First-principles data

At the PET-MAD-S 1.6 (machine-learned potential) level, AlRuTi$_2$ in P3m1 shows a Hill shear modulus of 52.23 GPa, a modulus of elasticity (Hill average) of 137.5 GPa, a C11 of 196.2 GPa, a C12 of 91.39 GPa, a C13 of 73.32 GPa and a C33 of 258.7 GPa. According to Stillinger-Weber (force field), ZnTe in F-43m (-1.5% biaxial strain in the (001) plane) has a V/N of 28.0 Å^3/atom. When unstrained ZnTe (F-43m) is measured, the volume is 28.08 Å³/atom (diffraction). At the PET-OMAD-S (machine-learned potential) level, KLaS2 in R-3m (+3% biaxial strain in the (0001) plane) shows a V/N of 29.3 Å^3/atom. Experiment gives unstrained KLaS2 (R-3m) a volume of 28.79 Å³/atom (300 K, diffraction). At the PBEsol+SOC level, tetragonal GeS$_2$ in I$\bar{4}$2d shows a theoretical band gap E$_g$ of 2.38 eV. Experimentally, GeS2 (amorphous) has an optical gap of 3.2 eV (298 K, approximate).